DFT results

MACE-MPA-0 (machine-learned potential) run on BaRuGa3 in I4mm finished: E_form = -0.33 eV per atom
BEEF-vdW run on Nb2RuCu in Fm-3m finished: near-Fermi-level density of states (DOS, window half-width ≈ 0.2 eV) = 1.345 states/eV per atom, average v_F = 2.415 10⁵ m/s, Drude plasma energy ħω_p averaged over directions = 4.755 eV, directionally averaged resistivity–mean free path product = 7.111 10⁻¹⁶ Ω m²
HSE12s+SOC run on BaAgC2 in P4/mmm finished: near-Fermi-level density of states (DOS, window half-width ≈ 0.2 eV) = 0.949 states/eV per atom
r²SCAN run on MgInAlSe4 in I-4, under biaxial strain of +1.5% in the (110) plane, other dimensions fixed (remark: without LO-TO splitting) finished: ω_max(Γ) = 358 cm^-1
PET-MAD-S 1.6 (machine-learned potential) run on Pb3MgSe2Te2 in R3m finished: lowest optical phonon frequency at Γ (imaginary shown as negative) = 34.33 cm^-1
LDA run on PtPdAgAl in P4mm finished: E_form = -0.63 eV per atom
HSE06 run on Ir2RhAl3 in Cmmm, (001) biaxial strain, ε = +2% finished: calculated electronic band gap = 0.00 eV
HSE06 run on Au2Zn3 in R-3m finished: E_form = -0.19 eV per atom
PBEsol run on Cd2PbS2Se in P1 finished: mean atomic volume = 23.0 Å3/atom
rMS-RPBEl run on AlB2-type TaB2 in P6/mmm finished: mean atomic volume = 9.2 Å3/atom; vs expt.: volume 8.93 Å³/atom (diffraction)
r²SCAN+D3(BJ)-ATM run on SrCa2As2 in P-3m1, (0001) biaxial strain, ε = +1.2% finished: calculated electronic band gap = 1.81 eV
PBEsol run on InAl3P2Sb2 in Cm finished: lowest optical phonon frequency at Γ (imaginary shown as negative) = 49.00 cm^-1